crystal	symmetry	case	functional	calculated band gap [eV]	lab value
SnSrO3	Imma	sheared by +6.75% between the [001] and [100] axes	MS-B86bl	1.95	unstrained SnSrO3 (Pnma): band gap = 4.1 eV
C15 Cr2Nb	-	+1.5% biaxial (001) strain at constant perpendicular cell length	HISS	0.00	-